LDA run on trigonal Cd6S5Se in No. 156 finished: volume = 25 Å³ per atom
PBEsol run on tetragonal BaCdAsF in No. 129, +1% uniaxial strain along [001] finished: lattice constant a = 4.367 Å, lattice constant c = 9.505 Å, density = 6.295 g/cm³, mean distance to the nearest neighbour = 2.700 Å, shortest distance from Ba to its first shell of neighbours = 2.633 Å, longest distance from Ba to its first shell of neighbours = 2.633 Å; vs measured: unstrained BaCdAsF (P4/nmm): a = 4.401 Å (powder)
MACE-MPA-0 (machine-learned potential) run on hexagonal ordered Sr0.5Ca0.5O in No. 187 finished: lowest optical phonon at the zone centre (negative if imaginary) = 133.7 cm⁻¹
PBEsol run on monoclinic PtCu3Sn4 in No. 10 finished: density of states within about 0.2 eV of the Fermi level = 0.331 states/eV per atom
SCAN run on ZnAl in Fd-3m (remark: doubtful: it includes the strain energy of another functional's geometry) finished: formation energy = 0.1 eV per atom
PBEsol run on Ruddlesden-Popper Ba2SnO4 in I4/mmm, -1.5% biaxial strain in the (110) plane finished: lattice constant a = 4.146 Å, lattice constant c = 12.96 Å, density = 6.817 g/cm³, mean distance to the nearest neighbour = 2.197 Å, shortest distance from Sn to its first shell of neighbours = 2.055 Å, longest distance from Sn to its first shell of neighbours = 2.073 Å; vs measured: Ba2SnO4 (I4/mmm): density = 6.4 g/cm³ (nanostructure, experimental, nanocrystalline powder, hydrostatic in toluene); unstrained Ba2SnO4 (I4/mmm): a = 4.146, c = 13.29 Å (powder X-ray diffraction)
SevenNet-l3i5 (machine-learned potential) run on orthorhombic La3TaO7 in No. 65 finished: formation energy = -3.4 eV per atom
MACE-MPA-0 (machine-learned potential) run on trigonal Ni3AuIn2 in No. 164 (remark: without LO-TO splitting) finished: highest zone-center phonon = 179 cm⁻¹
PBEsol run on B2 nickel monoaluminide in No. 221, on the lattice of NiMn (remark: without LO-TO splitting) finished: highest zone-center phonon = 299 cm⁻¹
r²SCAN run on Zr3S2Se4, sheet finished: calculated smallest direct gap = 1.523 eV
PET-OMAD-S (machine-learned potential) run on monoclinic ordered In0.625Ga0.375Te in No. 5, +1.6% biaxial strain in the (100) plane, other dimensions held finished: energy relative to the unstrained cell = 2.838 meV/atom, mean in-plane stress, positive in tension = 0.913 GPa
r²SCAN run on rhombohedral ordered RuGe0.25Si0.75 in No. 146, -1.5% biaxial strain in the (0001) plane finished: lattice constant a = 6.585 Å, lattice constant c = 8.373 Å, density = 8.892 g/cm³, mean distance to the nearest neighbour = 2.385 Å, shortest distance from Si to its first shell of neighbours = 2.371 Å, longest distance from Si to its first shell of neighbours = 3.005 Å
PBE+D3(BJ) run on trigonal titanium(IV) selenide (TiSe2) in No. 164, on the lattice of HfSe2 finished: bulk modulus = 13 GPa
PET-OMat-S (machine-learned potential) run on CoP in P63/mmc finished: volume = 12 Å³ per atom; vs measured: CoP (Pnma): volume = 11.66 Å³/atom (diffraction)
PBEsol+D3(BJ) run on monoclinic ordered Sn0.25Ge0.75O2 in No. 3, +1% uniaxial strain along [001] finished: calculated smallest direct gap = 1.530 eV
PBEsol run on LaLuO3 in P3m1, +3% biaxial strain in the (0001) plane finished: strain normal to the (0001) plane = -3.666 %